First-principles data

With DFT-r2SCAN, we obtain for CuAgGaBO<sub>4</sub> (space group I-4, No. 82) a V/N of 10 Å³ per atom.
With DFT-PBEsol, we obtain for ScHfO (space group P4/nmm) a V/N of 15 Å³ per atom.
With vdW-DF-C09, we obtain for ZrSiO<sub>4</sub> (space group I4<sub>1</sub>/amd, No. 141) (biaxial ε<sub>∥</sub> = +4.5%, (110) plane) a V/N of 11 Å³ per atom. Experiment gives unstrained ZrSiO4 (I41/amd) a volume of 10.88 Å³/atom (diffraction).
With DFT-r2SCAN, we obtain for Al3Ga5C2O8 (space group P1) a V/N of 13 Å³ per atom.
With AM05+SOC, we obtain for CsCaAt<sub>3</sub> (space group P6<sub>3</sub>/mmc, No. 194) a V/N of 51 Å³ per atom.
Calculations on MgCdO<sub>2</sub> (space group R-3m, No. 166) with PBEsol+D3(BJ) yield a V/N of 11 Å³ per atom.
Calculations on TaWMo<sub>2</sub>As<sub>4</sub> (space group Amm2, No. 38) with DFT (LDA) yield a V/N of 16 Å³ per atom.
Calculations on IrRh<sub>2</sub>Al<sub>3</sub> (space group P4/mmm, No. 123) with DFT (LDA) yield a V/N of 13 Å³ per atom.
With DFT-r2SCAN, we obtain for MgZn<sub>2</sub>S<sub>3</sub> (space group I-4m2, No. 119) a V/N of 21 Å³ per atom.
Calculations on Y<sub>2</sub>Zn<sub>6</sub>In (space group P-3m1, No. 164) with DFT-r2SCAN yield a V/N of 19 Å³ per atom.
Calculations on zinc-blende InP (space group F-43m) (+0.8% uniaxial strain along [110]) with PET-MAD-S 1.6 (machine-learned potential) yield a V/N of 26 Å³ per atom. In experiments on unstrained InP (F-43m), the volume is 25.27 Å³/atom (diffraction).
With DFT-HSE06, we obtain for V<sub>2</sub>Pd<sub>8</sub>NiRu (space group C2/m, No. 12) (under uniaxial strain of +1.6% in the [010] direction) a V/N of 14 Å³ per atom.
Calculations on PtAg3 (space group C2/m) with MACE-MPA-0 (machine-learned potential) yield a V/N of 17 Å³ per atom.
With PET-OMat-S (machine-learned potential), we obtain for ZrTe (space group P-6m2, No. 187) (biaxial ε<sub>∥</sub> = +1.6%, (10-10) plane) a V/N of 25 Å³ per atom. Measurements on unstrained ZrTe (P-6m2) find a volume of 23.68 Å³/atom (diffraction).
Calculations on HgMg3S3Se (space group R3m) with r²SCAN+D3(BJ) yield a V/N of 24 Å³ per atom.
With PET-OMat-S (machine-learned potential), we obtain for CaLaZn<sub>4</sub> (space group F-43m, No. 216) a V/N of 21 Å³ per atom.